Q: What does r²SCAN give for hexagonal Ti3Pt3GeSi2 (space group No. 189) ((0001)-plane biaxial strain: +2%)?
A: The energy relative to the unstrained cell is 10.20 meV/atom and the mean in-plane stress, positive in tension is 5.211 GPa.

Q: What does PBE0@PBE give for a sheet of BiSbTe3 (remark: doubtful)?
A: The electron affinity is 3.83 eV.

Q: What does PBE give for monoclinic SnSi2CGe2 (space group No. 8) ((001)-plane biaxial strain: +2.4%)?
A: The volume is 19.9 Å³ per atom.

Task: estimate the HSE06 result for a sheet of Zr2S3Se.
Answer: ionization potential 7.31 eV

Q: What does r²SCAN give for antifluorite Li2S?
A: The volume is 15.5 Å³ per atom.
When it is measured, the volume is 15.62 Å³/atom (diffraction).

Q: What does LDA give for rhombohedral Sb2Te3 (space group No. 166) (ε_[11-20] = +1.5%, uniaxial)?
A: The volume is 31.5 Å³ per atom.
When unstrained Sb2Te3 (R-3m) is measured, the volume is 31.97 Å³/atom (302 K, diffraction).

Q: What does LDA give for a 2D form of Bi2Se2Te (isotropic in-plane strain of +0.8%)?
A: The electron affinity is 5.10 eV.

Q: What does PBEsol give for orthorhombic ordered SrHf0.5Ti0.5O3 (space group No. 38) ((001)-plane biaxial strain: -1.6%)?
A: The energy relative to the unstrained cell is 7.261 meV/atom and the mean in-plane stress, positive in tension is -5.482 GPa.